Computed values

| crystal | space group | case | measured | theory | remark | computed direct band gap [eV] |
|---|---|---|---|---|---|---|
| zinc blende cadmium(II) telluride | No. 216 | +1% uniaxial strain along [001] | unstrained CdTe (zinc blende, F-43m): band gap 1.5 eV | RS-DDH | - | 1.277 |
| In3GaAsPSb2 | No. 8 | - | - | HISS | - | 0.527 |
| NaPt2S3 | No. 166 | on the lattice of NaPt2Se3 | - | evGW0@r2SCAN | - | 2.079 |
| cadmium monoxide (CdO) | No. 176 | - | CdO (Fm-3m): smallest direct gap 2.2 eV | HSE06 | - | 1.486 |
| C2HgN2S2 | No. 12 | at 0.5 GPa | - | DD-RSH-CAM | - | 4.771 |
| In2GaAlSe4 | No. 5 | +3% biaxial strain in the (001) plane | - | HISS | - | 2.423 |
| SrInClBr2 | P21/m | +1.2% biaxial strain in the (001) plane | - | HSE12s | - | 3.696 |
| lithium niobate-type magnesium titanium trioxide | - | - | MgTiO3 (geikielite, R-3): band gap 3.7 eV | r2SCANh | - | 4.974 |
| CdSnS2 | No. 12 | +2.4% biaxial strain in the (001) plane, other dimensions held | - | GW (G0W0@r2SCAN) | - | 1.164 |
| RbMgBi | No. 129 | - | - | CAM-B3LYP | - | 3.273 |
| gamma-calcium orthosilicate | No. 62 | - | - | RS-DDH | - | 7.720 |
| LiNbIrGa | No. 216 | - | - | HSE06 | - | 1.752 |
| SrBe2PAs | I4mm | - | - | PBEsol+D3(BJ) | - | 0.511 |
| Hg3Zn2Te5 | I-4m2 | -1.2% uniaxial strain along [001] | - | B3PW91 | doubtful: the k-mesh, or the interpolation on it, may be too coarse | 0.881 |
| V2MoO8 | No. 35 | +1% uniaxial strain along [100] | - | HSE06 | - | 2.637 |
| Pb3HgSe3Te | R3m | - | - | HSE06 | - | 0.992 |
| LiTaIrIn | No. 216 | - | - | DD-RSH-CAM | - | 1.715 |
| germanium(IV) oxide (GeO2) | No. 1 | - | GeO2 (rutile, P42/mnm): band gap 4.68 eV (10 K, optical absorption) | HSE06 | - | 5.740 |
| zinc germanium diphosphide (ZnGeP2) | No. 122 | on the lattice of ZnGeAs2 | unstrained ZnGeP2 (chalcopyrite, I-42d): smallest direct gap 2.37 eV (298 K) | LAK | - | 1.377 |
| lanthanum oxyselenide (La2O2Se) | No. 164 | at 2 GPa | - | HSEsol | - | 3.582 |
| Ru4GeSi3 | No. 146 | at 2 GPa | - | TASK | - | 0.394 |
| Sc2InAlN4 | No. 10 | +1.2% uniaxial strain along [100] | - | GW (G0W0@r2SCAN) | - | 2.794 |
| Sr2TaNO3 | No. 63 | - | - | GW (G0W0@r2SCAN) | - | 2.107 |
| NaRbTe | No. 216 | - | - | LDA | - | 1.955 |